Be2Zn6S6TeSe [No. 6] was studied in PBEsol, where its lattice constant a equals 6.558 Å, its lattice constant b equals 3.790 Å and its lattice constant c equals 12.65 Å. Ca substituting for Lu in LaLuO3 [P3m1] (1 in 6) was studied in PBE, where its lattice constant a equals 3.787 Å, its lattice constant c equals 6.003 Å, its mean distance from the doped site to its 4 nearest neighbours equals 2.327 Å and its change in volume per atom equals 1.360 %. Within PBE, Hg [P6/mmm] is found to have a lattice constant a of 5.608 Å and a lattice constant c of 3.303 Å. RhNiAl2 [P4/mmm] was studied in PBEsol, where its lattice constant a equals 2.930 Å, its lattice constant c equals 5.811 Å, its density equals 7.173 g/cm³, its mean distance to the nearest neighbour equals 2.513 Å and its shortest distance between two atoms equals 2.496 Å. C15 YIr2 was studied in r2SCAN, where its lattice constant a equals 7.548 Å. As measured, YIr2 (Fd-3m) has a = 7.524 Å (C15 Cu2Mg type). Within PBE+D3(BJ), a P-on-Te substitution (P_Te) in ordered SnS1.5Te0.5 [No. 156] (1 out of 4) is found to have a lattice constant a of 3.703 Å, a lattice constant c of 12.23 Å, a mean distance from the doped site to its 3 nearest neighbours of 2.566 Å and a change in volume per atom of -1.326 %. Within PBE, an Al-on-Ge substitution (Al_Ge) (site 2 of 6) in ordered Ge0.75Si0.25 [No. 156] (1 out of 24) is found to have a lattice constant a of 4.013 Å, a lattice constant c of 13.21 Å, a mean distance from the doped site to its 4 nearest neighbours of 2.453 Å and a change in volume per atom of 0.363 %. Within PBEsol, a Sb-on-Zn substitution (Sb_Zn) (next to 3 S and 1 Se) in ordered ZnS0.5Se0.5 [No. 160] (1 out of 14) is found to have a lattice constant a of 3.941 Å, a lattice constant c of 19.16 Å, a mean distance from the doped site to its 4 nearest neighbours of 2.769 Å and a change in volume per atom of 3.284 %. An As-on-Sb substitution (As_Sb) in Ga3SbS4 [No. 139] (1 out of 4) was studied in PBE, where its lattice constant a equals 5.438 Å, its lattice constant c equals 10.95 Å, its mean distance from the doped site to its 6 nearest neighbours equals 2.678 Å and its change in volume per atom equals -0.995 %. Within PBEsol, InAl2P3 [P3m1] is found to have a lattice constant a of 3.959 Å and a lattice constant c of 9.711 Å. TiNiSi2 [No. 25] was studied in PBE, where its lattice constant a equals 3.787 Å, its lattice constant b equals 3.833 Å and its lattice constant c equals 3.543 Å. An Ag-on-Au substitution (Ag_Au) in SrAuSi3 [No. 107] (1 out of 5) was studied in r2SCAN, where its lattice constant a equals 4.431 Å, its lattice constant c equals 9.930 Å, its mean distance from the doped site to its 5 nearest neighbours equals 2.559 Å and its change in volume per atom equals 0.342 %. Within PBEsol, a Sn-on-In substitution (Sn_In) (site 1 of 2) in In2GaAlS6 [No. 146] (1 out of 6) is found to have a lattice constant a of 6.324 Å, a lattice constant c of 17.20 Å, a mean distance from the doped site to its 6 nearest neighbours of 2.686 Å and a change in volume per atom of 0.928 %. Within LDA, Bi2GaAlO6 [No. 146] is found to have a lattice constant a of 5.389 Å and a lattice constant c of 13.29 Å. Within r2SCAN+rVV10, a Sb-on-Te substitution (Sb_Te) in Ge4SSe2Te [No. 6] (1 out of 4) is found to have a lattice constant a of 4.508 Å, a lattice constant b of 3.819 Å, a lattice constant c of 11.20 Å, a mean distance from the doped site to its 3 nearest neighbours of 2.712 Å and a change in volume per atom of -0.751 %. LiC [Immm] (under -1.5% of biaxial strain in the (100) plane) was studied in PBE, where its lattice constant a equals 3.644 Å, its lattice constant b equals 4.757 Å and its lattice constant c equals 5.286 Å. Experimentally, LiC (Immm) has a = 3.656, b = 4.834, c = 5.442 Å (single crystal, powder X-ray diffraction, on the paper's own axes). An I-on-Te substitution (I_Te) (next to 1 Cd and 3 Hg) in HgCd2STe2 [No. 156] (1 out of 8) was studied in r2SCAN, where its lattice constant a equals 4.500 Å, its lattice constant c equals 11.12 Å, its mean distance from the doped site to its 4 nearest neighbours equals 3.109 Å and its change in volume per atom equals 1.876 %. wurtzite zinc monoselenide was studied in r2SCAN, where its lattice constant a equals 3.998 Å, its lattice constant c equals 6.571 Å, its density equals 5.270 g/cm³, its mean distance to the nearest neighbour equals 2.452 Å and its shortest distance between two atoms equals 2.452 Å. In experiments on it, a = 3.996 Å (wurtzite, 298 K, metastable phase) and the density is 5.26 g/cm³ (wurtzite, 300 K). Within PBEsol, beta-niobium subnitride is found to have a lattice constant a of 5.260 Å and a lattice constant c of 4.948 Å. In the lab, it shows a = 5.267, c = 4.987 Å. Cs2FCl [R-3m] (under -1.2% of biaxial strain in the (0001) plane (on the ordered crystal's own axes)) was studied in PBEsol, where its lattice constant a equals 4.427 Å and its lattice constant c equals 22.91 Å. A Ga-on-Si substitution (Ga_Si) (next to 1 Pd, 3 Pt and 5 Ti) in Ti2PtPdSi2 [No. 31] (1 out of 8) was studied in PBE, where its lattice constant a equals 3.815 Å, its lattice constant b equals 6.359 Å, its lattice constant c equals 7.456 Å, its mean distance from the doped site to its 9 nearest neighbours equals 2.639 Å and its change in volume per atom equals 0.835 %. Within PBE+D3(BJ), diantimony triselenide (Sb2Se3) [No. 62] is found to have a lattice constant a of 11.69 Å, a lattice constant b of 3.991 Å, a lattice constant c of 11.33 Å, a density of 6.036 g/cm³, a mean distance to the nearest neighbour of 2.687 Å and a mean spacing of the layers of 5.847 Å. As measured, it has a = 11.68 Å (300 K, on the paper's own axes) and a density of 5.81 g/cm³ (orthorhombic). Within PBEsol, Ga4P3As [R3m] is found to have a lattice constant a of 3.885 Å and a lattice constant c of 38.04 Å. CuInW2O8 [No. 15] was studied in PBEsol, where its lattice constant a equals 9.533 Å, its lattice constant b equals 11.62 Å, its lattice constant c equals 4.969 Å, its density equals 8.137 g/cm³, its mean distance to the nearest neighbour equals 1.897 Å and its β of the conventional cell equals 91.60 °. In the lab, it shows a = 9.658, b = 11.65, c = 4.986 Å (X-ray diffraction, on the paper's own axes). Within r2SCAN, Li2AgP [No. 194] is found to have a lattice constant a of 4.331 Å and a lattice constant c of 7.610 Å. A P-on-N substitution (P_N) (next to 1 Hf, 3 Nb and 2 Ta) in HfTaNb4N6 [No. 6] (1 out of 12) was studied in r2SCAN, where its lattice constant a equals 3.039 Å, its lattice constant b equals 5.636 Å, its lattice constant c equals 8.037 Å, its mean distance from the doped site to its 6 nearest neighbours equals 2.372 Å and its change in volume per atom equals 4.349 %. GeSb2Se2Te2 [No. 22] was studied in PBE, where its lattice constant a equals 8.362 Å, its lattice constant b equals 8.351 Å, its lattice constant c equals 12.05 Å, its density equals 5.758 g/cm³, its mean distance to the nearest neighbour equals 2.927 Å and its mean distance from Sb to its 6 nearest neighbours equals 2.961 Å. A Sb-on-S substitution (Sb_S) (site 2 of 3) in PtSeS [No. 156] (16.7% Sb doping) was studied in r2SCAN+D3(BJ), where its lattice constant a equals 3.676 Å, its lattice constant c equals 15.16 Å, its mean distance from the doped site to its 3 nearest neighbours equals 2.618 Å and its change in volume per atom equals -0.593 %. Within PBEsol, ordered ZnS0.6Te0.4 [No. 5] is found to have a lattice constant a of 12.57 Å, a lattice constant b of 5.635 Å and a lattice constant c of 8.899 Å. Pb substituting for Sn in SnP [P-3m1] (1 in 18) was studied in PBE, where its lattice constant a equals 4.171 Å, its lattice constant c equals 6.983 Å, its mean distance from the doped site to its 3 nearest neighbours equals 2.791 Å and its change in volume per atom equals 0.865 %. RbCaF3 [Pm-3m] was studied in r2SCAN, where its lattice constant a equals 4.450 Å. Experimentally, RbCaF3 (Pm-3m) has a = 4.452 Å. Within PBEsol, GST-124 (GeSb2Te4) [No. 166] is found to have a lattice constant a of 4.251 Å and a lattice constant c of 38.71 Å. In the lab, it shows a = 4.252, c = 41.13 Å (21-layer polytype, powder, X-ray diffraction).